[optPBE-vdW] FePd₂Cu [P4/mmm, tetragonal], +0.75% uniaxial strain along [001]: volume per atom = 14.0 Å³ per atom
[r2SCAN+SOC] Ag₈Al [I4/mmm, tetragonal]: volume per atom = 17.0 Å³ per atom
[LAK] Cu3Au-type TiPt₃, -2% uniaxial strain along [111]: volume per atom = 15.4 Å³ per atom; vs measured: unstrained TiPt3 (Pm-3m): volume = 14.80 Å³/atom (diffraction)
[DFT (LDA)] YbNi4Au [F-43m] (remark: doubtful): volume per atom = 12.6 Å³ per atom
[rev-vdW-DF2] Ni3Zn3Si [R-3m]: volume per atom = 12.9 Å³ per atom
[DFT (r2SCAN)] PtB (platinum monoboride) [P4/nmm, tetragonal]: volume per atom = 11.6 Å³ per atom; vs measured: PtB (P63/mmc): volume = 9.91 Å³/atom (diffraction)
[MACE-MPA-0 (machine-learned potential)] YAl₂Ge₂ [P3̄m1, trigonal]: volume per atom = 21.1 Å³ per atom; vs measured: volume = 20.52 Å³/atom (diffraction)
[PET-OMAD-S (machine-learned potential)] Li₃YSc₂S₃Te₃ [P31m, trigonal], +0.8% biaxial strain in the (10-10) plane: volume per atom = 24.3 Å³ per atom
[SCAN+rVV10] CdHg₃ZnTe₅ [R3m, rhombohedral] (remark: doubtful: the cell isn't fully relaxed): volume per atom = 32.7 Å³ per atom
[MACE-MPA-0 (machine-learned potential)] Al₄SiO₈ [C2/m, monoclinic]: volume per atom = 9.8 Å³ per atom
[hybrid DFT (HSE06)] Sr₅SSe₄ [I4/mmm, tetragonal], at 1 GPa: volume per atom = 29.5 Å³ per atom
[SevenNet-l3i5 (machine-learned potential)] LaBiO4 [C2/c]: volume per atom = 15.2 Å³ per atom
[DFT (r2SCAN)] Ti₂N (dititanium nitride) [P3̄m1, trigonal]: volume per atom = 12.3 Å³ per atom; vs measured: Ti2N (I41/amd): volume = 12.58 Å³/atom (diffraction)
[GFN1-xTB (tight binding)] CdGa2O4 [P-42m], -1.2% biaxial strain in the (001) plane: volume per atom = 14.8 Å³ per atom
[r2SCAN+rVV10] Cu₂ZnSiS₃Te [Cm, monoclinic]: volume per atom = 19.6 Å³ per atom
[PET-MAD-S 1.6+D3(BJ) (machine-learned potential)] Ga2AlN3 [P3m1], +1% uniaxial strain along [0001]: volume per atom = 11.0 Å³ per atom
[hybrid DFT (HSE06)] GeTiO₃ [R3̄, rhombohedral] (remark: doubtful: it relaxed to a cell whose proportions differ from the given one's by over 8%): volume per atom = 15.7 Å³ per atom
[PET-OMat-S (machine-learned potential)] GaSn₃C₃N [Pm, monoclinic]: volume per atom = 15.3 Å³ per atom
[MACE-MPA-0 (machine-learned potential)] Mg₂Y₆Ga₃Si [I4mm, tetragonal], -1.6% biaxial strain in the (001) plane: volume per atom = 24.1 Å³ per atom
[DFT-PBEsol] L12 Au₃Ni [Pm3̄m, cubic]: volume per atom = 15.4 Å³ per atom
[HSEsol+SOC] Ti2AgCuAl2 [P-6m2]: volume per atom = 15.2 Å³ per atom
[DFT-PBEsol] Mg2SeTe [I-42d], +0.75% biaxial strain in the (100) plane: volume per atom = 29.7 Å³ per atom
[PET-MAD-S 1.6 (machine-learned potential)] Sc₃S₄ [I4/mmm, tetragonal]: volume per atom = 19.9 Å³ per atom
[BEEF-vdW] IrNi₂Ge₄ [R3̄m, rhombohedral]: volume per atom = 15.9 Å³ per atom